B1 neodymium nitride, (110) surface plane, 3.5 Å thick layer
functional: HSEsol
total magnetic moment per atom: 1.50 μ_B/atom

orthorhombic RhWO5 [Pmma]
functional: GGA-PBEsol
total magnetic moment per atom: 0.04 μ_B/atom

trigonal NaFeO6I [P312]
functional: GGA-PBEsol
total magnetic moment per atom: 0.22 μ_B/atom

rhombohedral ScFe6Ge4 [R-3m], (0001) surface plane, 13.1 Å thick layer
functional: r²SCAN
remark: not the ground state
total magnetic moment per atom: 1.44 μ_B/atom

tetragonal MnFe2Ni2 [P4/mmm], (110) surface plane, 6.9 Å thick layer
functional: HSE06
total magnetic moment per atom: 2.40 μ_B/atom

orthorhombic V2Cr2GaSe8 [Imm2], (110) surface plane, 10.1 Å thick layer
functional: GGA-PBEsol
total magnetic moment per atom: 0.38 μ_B/atom

hexagonal manganese monogermanide [P6/mmm]
functional: r²SCAN
total magnetic moment per atom: 1.10 μ_B/atom
expt.: MnGe (cubic B20 (FeSi type), P213): saturation moment per atom 1 μB (ceramic, high-field magnetisation)

ScNi5 [Cmmm]
functional: TASK
total magnetic moment per atom: 0.28 μ_B/atom

tetragonal YMnFeSi2 [I-4m2], (100) surface plane, 7.7 Å thick layer
functional: HSE06
total magnetic moment per atom: 1.15 μ_B/atom

monoclinic CoPtCu5 [Cm]
functional: OFR2
total magnetic moment per atom: 0.23 μ_B/atom

hexagonal UIrAl [P-62m], (10-10) surface plane, 17.7 Å thick layer
functional: GGA-PBEsol
total magnetic moment per atom: 0.59 μ_B/atom

rhombohedral LiTbSe2 [R-3m]
functional: r²SCAN
total magnetic moment per atom: 1.50 μ_B/atom

Fe2PdNi2 [P4/mbm], (100) surface, 10.1 Å film
functional: GGA-PBEsol
total magnetic moment per atom: 1.50 μ_B/atom

tetragonal KNa2CrO4 [I-42m]
functional: GGA-PBEsol
total magnetic moment per atom: 0.12 μ_B/atom

CoNiCu3Al5 [P4mm], (110) surface, 8.2 Å film
functional: GGA-PBEsol
total magnetic moment per atom: 0.02 μ_B/atom

tetragonal Co8Si [I4/mmm], (110) surface plane, 15.6 Å thick layer
functional: GGA-PBEsol
total magnetic moment per atom: 1.27 μ_B/atom

Mn2Ga2Si, film with its surfaces parallel to the (0001) planes, slab thickness of about 10 Å, indexed in the ordered cell, Ga atoms nearest the surface replaced with In
functional: HSEsol
total magnetic moment per atom: 1.39 μ_B/atom

BaRhBiO6 [P312]
functional: r²SCAN
total magnetic moment per atom: 0.22 μ_B/atom

monoclinic LiScTiRuO6 [P2_1]
functional: r²SCAN
total magnetic moment per atom: 0.20 μ_B/atom

trigonal RbCrSe2 [P-3m1], (11-20) surface plane, 7.6 Å thick layer
functional: HSEsol
total magnetic moment per atom: 0.75 μ_B/atom

tetragonal vanadyl molybdate [P4/n]
functional: r²SCAN
remark: doubtful
total magnetic moment per atom: 0.14 μ_B/atom

Ni5AuCo2 [I4/mmm]
functional: GGA-PBEsol
total magnetic moment per atom: 0.84 μ_B/atom

TlMnCl3 [Pnma]
functional: PBEsol+SOC
total magnetic moment per atom: 1.00 μ_B/atom

RbCo3O6, film with its surfaces parallel to the (010) planes, slab thickness of about 13 Å, indexed in the ordered cell, Co atoms nearest the surface replaced with Ir
functional: r²SCAN
total magnetic moment per atom: 0.20 μ_B/atom